First-principles data

Mg₂Cd₃Zn₃O₈ (space group P3m1), +2.4% strain applied along the [0001] axis by PBE0@PBE => calculated lowest direct bandgap 2.354 eV
ordered In₀.₅Ga₀.₅N (space group P-4m2) by GW (G0W0@PBEsol) => calculated lowest direct bandgap 1.138 eV [experiment: In0.5Ga0.5N (alloy, wurtzite, P63mc): band gap = 1.75 eV (film, 295 K, optical absorption)]
ordered ZnS₀.₅Se₀.₅ (space group P-4m2), (100) biaxial strain, ε = -1.5% by RPBE => calculated lowest direct bandgap 1.814 eV
In₂GeSiO₇ (space group Cm), (100) biaxial strain, ε = -1.6% by HSE06@PBE => calculated lowest direct bandgap 4.344 eV